Calculated properties

- K2NiF4-type calcium orthosilicate(100) surface, 5.3-Å-thick slab: PBEsol+D3(BJ) theoretical bandgap 2.1 eV
- Au6AgIn2, (100) film, about 9 Å thick, with Cd for the outermost In: HSE06 theoretical bandgap 0.0 eV
- NiAs-type magnesium selenide: HISS+SOC theoretical bandgap 3.7 eV; vs experimental value: MgSe (zinc blende, F-43m): band gap = 4.05 eV (300 K)
- CaP4 (P21/c), (010) surface, 10.3 Å film: HSE06 theoretical bandgap 1.4 eV
- Cr₂Mn, thin film exposing the (0001) face, approximately 12 Å thick, {111} in cubic notation, with vanadium replacing the outermost chromium: HISS theoretical bandgap 0.0 eV
- Na₃Ba₃AsSb₂, thin film exposing the (10-10) face, thickness t ≈ 7 Å (ordered-cell indices): PBEsol+D3 theoretical bandgap 0.4 eV
- monoclinic Pt₈PdAl₂ (C2/m): vdW-DF3-opt2 theoretical bandgap 0.0 eV
- tetragonal Au₄Al(100) surface (I4/m), 10.8-Å-thick slab: HSE06 theoretical bandgap 0.0 eV; vs experimental value: bulk Au4Al (P213): band gap = 0 eV (a metal, no gap)
- Pb4Sn2Mg2Te7S (P1): r²SCAN theoretical bandgap 0.8 eV
- orthorhombic MoAl₂(001) surface (Cmcm), 9.2-Å-thick slab: HSE06 theoretical bandgap 0.0 eV; vs experimental value: bulk MoAl2 (phase not stated): band gap = 0 eV (metallic, no gap)
- rhombohedral IrCo₂Al₄(0001) surface (R-3m), 19.4-Å-thick slab: vdW-DF theoretical bandgap 0.0 eV
- Ga4AlP4As (I-4m2), (100) surface, 7.8 Å film: HSE06 theoretical bandgap 1.8 eV
- rhombohedral Mg₄NiCu₂(0001) surface (R-3m), 7.0-Å-thick slab: PBEsol theoretical bandgap 0.0 eV
- cubic Co₃Al(110) surface (Fm-3m), 7.9-Å-thick slab: r²SCAN theoretical bandgap 0.0 eV
- Ti4Ni3Ag5Al4 (P-43m): HSE06 theoretical bandgap 0.0 eV
- orthorhombic ScTaO₄ (scandium orthotantalate) (Pmn2₁), (100) face, 5.9-Å-thick slab: HISS+SOC theoretical bandgap 6.5 eV
- monoclinic ordered Sc₀.₂₅In₀.₂₅Ga₀.₅N(010) surface (C2/m), 7.8-Å-thick slab: PBEsol theoretical bandgap 0.0 eV
- orthorhombic BaPd₂Zn₂ (Fmmm): HISS theoretical bandgap 0.0 eV
- tetragonal Ti₄VGa₅(110) surface (P4/mmm), 7.7-Å-thick slab: r²SCAN+D3(BJ)-ATM theoretical bandgap 0.0 eV
- scheelite-type calcium molybdenum oxide(001) surface (I4₁/a), 11.3-Å-thick slab: HSE06@PBE theoretical bandgap 5.2 eV; vs experimental value: bulk CaMoO4 (I41/a): band gap = 4.76 eV (single crystal, optical absorption edge)
- Sc5Ag4Zn (P4/mmm): HISS theoretical bandgap 0.0 eV
- La2Rh2Au (P2/m): PBEsol theoretical bandgap 0.0 eV
- tetragonal Ti₂Ru₃Ni₂Al₃ (P4mm): HISS theoretical bandgap 0.0 eV
- Ta2N (P-31m), (10-11) surface, 10.0 Å film: vdW-DF-cx theoretical bandgap 0.0 eV; vs experimental value: bulk Ta2N (phase not stated): band gap = 0 eV (metallic, no gap)